First-principles data

Compound & Space group & Case & Method & Remark & Result & observed \\
\hline
Rb2CdThSe4 & P2/m & - & PBEsol & without LO-TO splitting & highest Γ-point phonon frequency 174 1/cm & - \\
tetragonal V₂Cu₃Zn & P4/mmm & - & PBEsol & - & formation energy from the elements 0.05 eV per atom & - \\
BiInSe3 & P21/m & - & r2SCAN+D3(BJ)-ATM & - & conduction-band effective mass 0.14 m₀ & - \\
tetragonal HfZr₃Pd₂ & P4mm & - & MS-B86bl & - & near-Fermi-level density of states (DOS, window half-width ≈ 0.2 eV) 0.679 states/eV per atom & - \\
Y2ScInN4 & P4/mmm & -1.5% biaxial strain in the (001) plane & r²SCAN & without LO-TO splitting & highest Γ-point phonon frequency 501 1/cm & - \\
cubic LiMgHgAs & F4̄3m & - & PET-OMat-S (machine-learned potential) & - & formation energy from the elements -0.40 eV per atom & - \\
In3PO7 & R3m & - & PET-OMat-S (machine-learned potential) & - & bulk modulus B0 107 GPa & - \\
H3BOF4 & P-1 & at 4.5 GPa & PET-OMAD-S+D3(BJ) (machine-learned potential) & - & volume per atom 7.7 Å³/atom & H3BOF4 (P-1) at ambient pressure: volume 9.84 Å³/atom (diffraction) \\